Computed values

Crystal  Symmetry  System  Method  Volume [Å³ per atom]  measured
rhombohedral LiSbTi₂S₆  R3  uniaxial [0001] strain of +0.75%  PBE  20.4  -
tetragonal Mo5Si3  I4/mcm  +1% biaxial strain in the (001) plane  PBEsol  14.2  unstrained Mo5Si3 (I4/mcm): volume = 14.17 Å³/atom (diffraction)
rhombohedral Zr₃O  R32  uniaxial [112̄0] strain of -2%  SevenNet-0 (machine-learned potential)  18.2  unstrained Zr3O (R-3c): volume = 17.83 Å³/atom (diffraction)
tetragonal AlInMnNi  P4/mmm  (001)-plane biaxial strain: +2%  PBEsol  14.1  -
Nb3MoRu4  Pmmm  at 20 GPa  PBEsol  14.2  -
cubic CaTi₂SnO₆  Fm3̄m  -  SevenNet-l3i5 (machine-learned potential)  12.0  -
cubic TbAg₂Ga  Fm3̄m  uniaxial [001] strain of -0.8%  PBEsol  19.1  -
NiInSn  F-43m  -  RPBE  20.9  -
orthorhombic Ta₂W₂Mo  Fmm2  uniaxial [001] strain of -1.6%  PBEsol  16.2  -
Mg5Hg  P2/m  -  PBEsol  21.7  -
tetragonal YAlGa₂N₄  I4̄  -  PBEsol  12.5  -
1T-tungsten disulphide  -  external pressure of 1 GPa  GFN1-xTB (tight binding)  16.0  WS2 (R3m) at ambient pressure: volume = 17.74 Å³/atom (diffraction)